First-principles data

Calculations on a (11$\bar{2}$0)-oriented surface of aluminium monoxycarbide (Al$_2$CO) in P$\bar{6}$m2, no. 187 (t$_{film}$ = 6.9 Å) with r2SCAN+rVV10 yield a computed band gap of 2.66 eV.
Calculations on SrBaF$_4$ (100) in Pmn2$_1$, no. 31 (t$_{film}$ = 6.0 Å) with HSE06@PBE yield a computed band gap of 7.85 eV.
With HSE06@PBE, we obtain for a (001) slab of lithium bromide (LiBr) (approx. thickness 14 Å, Ag instead of the outermost Li) a computed band gap of 2.36 eV.
Calculations on InAlSb$_2$ in P$\bar{4}$m2, no. 115 with B3LYP yield a computed band gap of 1.92 eV.
With DFT-LDA, we obtain for ZrHfCl$_6$ in P$\bar{3}$1m, no. 162 a computed band gap of 0.00 eV.
With HSE06 hybrid DFT, we obtain for ScYN$_2$ in P4/mmm, no. 123 a computed band gap of 0.96 eV.
Calculations on a (100)-oriented surface of digallium trisulfide (Ga$_2$S$_3$) in Imm2, no. 44 (t$_{film}$ = 9.1 Å) with PW91 yield a computed band gap of 2.00 eV. As measured, bulk Ga2S3 (Cc) has a band gap of 3.2 eV.
Calculations on the (100) surface of Sr3Hg2 in P4/mbm (9.1 Å film) with DFT (PBE) yield a computed band gap of 0.00 eV.
With HSE06@PBE, we obtain for SnGeO$_4$ in P2$_1$/c, no. 14 a computed band gap of 2.51 eV.
Calculations on GaScN$_2$ (11$\bar{2}$0) in P3m1, no. 156 (t$_{film}$ = 6.7 Å) with HSE03 yield a computed band gap of 2.74 eV.
Calculations on boron nitride (BN) in P$\bar{6}$m2, no. 187 with rev-vdW-DF2 yield a computed band gap of 4.29 eV. In the lab, it shows an optical gap of 6.04 eV (deep-UV cryogenic micro-photoluminescence of the exciton).
With PW91, we obtain for a sheet of GeBiSbTe2Se2 a computed band gap of 0.89 eV.
With DFT (PBE), we obtain for a 2D form of SnGe$_3$S$_2$Se$_6$ (remark: doubtful: the gap is so narrow that the bands may be crossed or inverted) a computed band gap of 0.14 eV.
With HSE06@PBE, we obtain for a (0001) slab of trisilicon tetranitride (Si$_3$N$_4$) (with a thickness of about 7 Å) a computed band gap of 3.34 eV.
With DFT (PBEsol), we obtain for the (11-20) surface of CaBe2As2 in P-3m1 (5.8 Å film) a computed band gap of 0.72 eV.
With vdW-DF2, we obtain for a (10$\bar{1}$0)-oriented surface of gallium mononitride (GaN) (t$_{film}$ = 11.0 Å) a computed band gap of 1.62 eV. Experiment gives bulk GaN (2H, P63mc) a band gap of 3.39 eV (300 K).
Calculations on a (11$\bar{2}$0)-oriented surface of diindium trisulfide (In$_2$S$_3$) in R$\bar{3}$, no. 148 (t$_{film}$ = 6.5 Å) with HSE06 hybrid DFT yield a computed band gap of 2.75 eV. Experimentally, bulk In2S3 (beta, tetragonal, I41/amd) has a band gap of 2.0 eV (single crystal, optical absorption).
Calculations on AuLi$_3$ (110) in Fm$\bar{3}$m, no. 225 (t$_{film}$ = 13.2 Å) with DFT (PBEsol) yield a computed band gap of 0.00 eV.
Calculations on the (001) surface of MgTa2O6 in P42/mnm (9.2 Å film) with DFT (PBEsol) yield a computed band gap of 2.57 eV. In the lab, bulk MgTa2O6 (P42/mnm) shows a band gap of 4.28 eV (absorption edge in optical transmission).
Calculations on a (111) slab of In$_3$La (approx. thickness 8 Å, Cd instead of the outermost In) with rev-vdW-DF2 yield a computed band gap of 0.00 eV.
With PBE+D3(BJ), we obtain for a 2D form of In$_2$SeS in R3m, no. 160 (N = 3 layers) a computed band gap of 0.91 eV.
With optB86b-vdW, we obtain for SnGe in I$\bar{4}$m2, no. 119 a computed band gap of 0.00 eV.
Calculations on GeSi$_3$ in R3m, no. 160 with DFT (PBEsol) yield a computed band gap of 0.42 eV.
With PBEsol+D3, we obtain for a 2D form of 1T-stannic selenide (N = 3 layers) a computed band gap of 0.54 eV. Experiment gives bulk SnSe2 (1T layered hexagonal (trigonal), P-3m1) a band gap of 1.0 eV (optical absorption).